[r²SCAN] In2Se3 in Cc: E_f = -0.69 eV per atom [measured: In2Se3 (hexagonal): formation enthalpy = -0.6766 eV/atom (298 K)]
[GGA-PBE] monoclinic IrBi2 in P21/c, no. 14: calculated electronic band gap = 0.00 eV [measured: band gap = 0 eV (monoclinic, a metal, no gap)]
[HSE] rhombohedral CaMnO3 in R-3c, no. 167: calculated smallest valence-to-conduction band separation at the same k-point = 2.57 eV [measured: CaMnO3 (Pnma): band gap = 1.55 eV (onset of optical conductivity)]
[a learned potential, which relaxed it where DFT didn't] trigonal CoOsAsO6 in P312, no. 149: volume from machine-learning force field relaxation without DFT refinement = 10.33 Å^3/atom, energy of formation from structural optimisation using only a machine-learning force field = -1.225 eV per atom, energy above hull after MLIP-only relaxation = 78 meV/atom
[r²SCAN] monoclinic PbLu2TiO6 in P21/m, no. 11: density = 7.97 g cm⁻³, decomposition energy (negative if stable) = 67 meV/atom, atomisation energy per atom = 6.46 eV per atom
[r²SCAN] orthorhombic Li2SmTl4 in Pmma, no. 51: density = 9.77 g cm⁻³, density of states at the Fermi energy = 0.429 per eV per atom
[r²SCAN] SrTaCrB6 in Imm2: magnetization M = 0.00 μB per atom
[r²SCAN+rVV10] orthorhombic Cs2Se5 in P212121, no. 19, non-spin-polarized: calculated electronic band gap = 0.68 eV
[r²SCAN] cubic Nd2ZnAl in Fm-3m, no. 225: density = 6.17 g cm⁻³, decomposition energy (negative if stable) = 28 meV/atom, density of states at the Fermi energy = 0.76 per eV per atom
[r²SCAN] tetragonal Ba4Bi2I in I-42d, no. 122: E_f = -1.30 eV per atom
[r²SCAN] orthorhombic EuIrGa2 in Cmcm, no. 63: maximum atomic magnetic moment μ_max = 6.71 μ_B, net magnetization = 1.01 T, magnitude of the spin polarization at the Fermi level = 46 %, E(lowest non-FM order) − E(FM) = 9 meV per magnetic atom
[r²SCAN+U] monoclinic NiMn2Cl6 in P2/m, no. 10: E_f = -1.42 eV per atom
[r²SCAN] YAlGe in Cmcm: density = 5.15 g cm⁻³, decomposition energy (negative if stable) = -28 meV/atom, atomisation energy per atom = 4.59 eV per atom, density of states at the Fermi energy = 0.26 per eV per atom
[r²SCAN] FeNiBe4 in P4/mmm: maximum atomic magnetic moment μ_max = 2.41 μ_B, net magnetization = 0.55 T, magnitude of the spin polarization at the Fermi level = 9 %, E(lowest non-FM order) − E(FM) = 19 meV per magnetic atom
[r²SCAN] Ti3Te in Pm-3n, no spin: E_f = -0.37 eV per atom
[RPBE] rhombohedral KPbF3 in R3c, no. 161, compare: mixture: RPBE equilibrium volume = 22.41 Å^3/atom, energy of formation E_f at the RPBE level = -2.464 eV per atom
[r²SCAN+D4] NaCl-type AgI: cell volume per atom = 28.2 Å^3/atom [measured: AgI (P6mm): volume = 34.45 Å³/atom (diffraction)]
[HSE] BaGe3P2S4 in P1: calculated electronic band gap = 1.90 eV
[r²SCAN+U] monoclinic Mn2O3 in C2/c, no. 15: density = 4.95 g cm⁻³, decomposition energy (negative if stable) = -11 meV/atom [measured: Mn2O3 (phase not stated): density = 4.8 g/cm³]
[PBE+U] Na2CrO4 in Fd-3m: E_f = -1.98 eV per atom [measured: Na2CrO4 (Cmcm): formation enthalpy = -1342 kJ/mol, or -1.987 eV/atom (298 K, Barin's thermochemical tables)]
[r²SCAN] orthorhombic Cr2Se2Br in Pnma, no. 62: density = 5.10 g cm⁻³, decomposition energy (negative if stable) = 49 meV/atom, atomisation energy per atom = 3.51 eV per atom
[r²SCAN] hexagonal ThOF2 in P63/mmc, no. 194: density = 9.14 g cm⁻³, decomposition energy (negative if stable) = -3 meV/atom, atomisation energy per atom = 6.98 eV per atom [measured: ThOF2 (phase not stated): density = 9.1 g/cm³]
[GGA-PBE] tetragonal RbY2H6 in I4/mmm, no. 139: cell volume per atom = 14.5 Å^3/atom
[r²SCAN] tetragonal U2Co2Al in P4/mbm, no. 127: bulk modulus B0 = 109 GPa